Computed values

AsBr2RbSn2 (P-6m2, hexagonal), point defect Cl(Br), 1 in 8 by PET-OMat-S (machine-learned potential) => ΔE$_{sub}$ -0.43 eV
(110) monoclinic Cr$_3$Te$_4$ surface, 11.2 Å film by HSE06 hybrid DFT (remark: doubtful: this k-mesh is coarse for a metal) => E$_{vac}$ − E$_F$ 5.20 eV [measured: Cr3Te4 (C2/m): work function = 5.49 eV (film, 7 nm, synchrotron photoemission)]
WTe$_2$, $\mathrm{In_{W}}$ in a sheet, 1 in 12 by DFT (PBE) => E$_{vac}$ − E$_F$ 4.47 eV
monoclinic ZnCdCl$_4$ (C2/m), ultrathin sheet, 1 layer by HSE06@PBE => electron affinity (EA) 3.38 eV
Sn$_5$GeS$_3$Se$_3$, ultrathin sheet by DFT (PBE) => heat of formation -0.38 eV/atom
RuCuAl4 (I422), neutral Al vacancy, 24-atom cell, from the pure elements by vdW-DF-cx (remark: doubtful: it includes the strain energy of another functional's geometry) => ΔE$_f$ 1.89 eV
D022 Al$_3$Nb by DFT (PBEsol) => density of states N(E) averaged over approximately E$_F$ ± 0.4 eV 0.156 states/eV per atom
Ni2GeSi (Pmn21) by SevenNet-l3i5 (machine-learned potential) => average volume per atom 12.9 Å^3/atom
(100) laurionite-type HPbOBr surface, 3.6 Å film by HSE06@PBE => electron affinity (EA) 3.04 eV
C54 TiGe2 (Fddd), (001) surface, 10.9 Å film by r2SCAN meta-GGA => density of states N(E) averaged over approximately E$_F$ ± 0.2 eV 0.676 states/eV per atom
tetragonal TiZrSr$_2$O$_6$ (I4/m), $\mathrm{Nb_{Zr}}$, 1 in 4 by DFT (PBEsol) (remark: doubtful) => M$_{tot}$ per cell 0.252 μB, largest atomic spin magnetic moment 0.046 μB
hexagonal Ga$_2$TeSe (P6$_3$mc), ultrathin sheet, 3 layers by r2SCAN+D3(BJ) => average nearest-neighbor distance 2.497 angstrom, thickness excluding van der Waals radii 21.43 angstrom, average interlayer spacing 8.292 angstrom
(001) monoclinic Al$_4$Ni$_3$ surface (C2/m), 4.6 Å film by EAM (force field) => surface energy 1.42 J/m^2
Cd2SeS (P-4m2) by HSE06@PBE => calculated electronic band gap 1.62 eV
(010) orthorhombic CuIrGe$_2$ surface (Pnnm), 13.1 Å film by rSCAN => density of states N(E) averaged over approximately E$_F$ ± 0.2 eV 0.428 states/eV per atom
(11$\bar{2}$0) trigonal Zn$_4$SSe$_2$Te surface (P3m1), 6.0 Å film by MACE-MPA-0 (machine-learned potential) => surface energy 0.24 J/m^2
MgZn3O4 (Amm2), (010) surface, 3.8 Å film by DFT-LDA (remark: doubtful: the cell's symmetry or starting geometry may have kept it from a lower structure) => average nearest-neighbor distance 1.885 angstrom, slab thickness between the outermost nuclei 2.693 angstrom, min. internuclear distance 1.841 angstrom
CsAgF3 (I4/mcm), (100) surface, 9.5 Å film by r2SCAN meta-GGA => density of states N(E) averaged over approximately E$_F$ ± 0.2 eV 0.239 states/eV per atom
hexagonal ReSnS$_4$ (P$\bar{6}$m2), $\mathrm{Sb_{S}}$ (next to 3 Re), 1 in 16 by optB88-vdW => density of states N(E) averaged over approximately E$_F$ ± 0.4 eV 0.362 states/eV per atom
(100) orthorhombic Al$_2$GaP$_2$N surface (Imm2), 5.4 Å film by DFT-LDA => valence band maximum below the vacuum level 5.28 eV
trigonal Si$_2$CGe (P3m1), $\mathrm{V_{Si}}^{0}$ (site 1 of 4), 32-atom cell, from the pure elements by MACE-MPA-0 (machine-learned potential) => ΔE$_f$ 0.06 eV
(010) orthorhombic GeSnO$_4$ surface (Cmmm), 6.6 Å film by r2SCAN meta-GGA => valence band maximum below the vacuum level 8.03 eV
(0001) alpha-quartz GeO$_2$ surface, 5.7 Å film by PBE+D3(BJ) (remark: doubtful: it includes the strain energy of another functional's geometry) => surface energy 1.79 J/m^2
trigonal Mo$_2$SeTe$_3$ (P3m1), $\mathrm{V_{Se}}^{0}$, 24-atom cell by HSE06 hybrid DFT (remark: doubtful: the step to a band edge, which was taken from another method's bands, may not hold here) => calculated energy gap between occupied and unoccupied states 0.000 eV
orthorhombic Rb$_2$Se$_3$ (Cmc2$_1$) by HSE06@PBE => calculated minimum direct band gap 1.462 eV
InGaSe2 (P63mc) by PBE+D3(BJ) => calculated minimum direct band gap 0.395 eV
monoclinic B$_2$NP (Cm) by WC => calculated energy gap between occupied and unoccupied states 0.000 eV
trigonal Sn$_3$S$_4$TeSe (P3m1) by PBE+D3 => heat of formation -0.33 eV/atom
monoclinic NiMnP$_2$S$_6$ (C2), ultrathin sheet, 1 layer by rev-vdW-DF2 => heat of formation -0.33 eV/atom
TiSnSe4 (P2/m), sheet, 1 layer by DFT-LDA (remark: doubtful: it includes the strain energy of another functional's geometry) => heat of formation -0.64 eV/atom
(100) orthorhombic Sn$_8$AuPd surface (C222), 9.9 Å film by DFT (PBE) => E$_{vac}$ − E$_F$ 4.23 eV
CdI2-type SnSe$_2$, ultrathin sheet, 2 layers by HSE06 hybrid DFT => calculated electronic band gap 1.30 eV [measured: bulk SnSe2 (CdI2 type (C6), P-3m1): band gap = 1.0 eV (indirect)]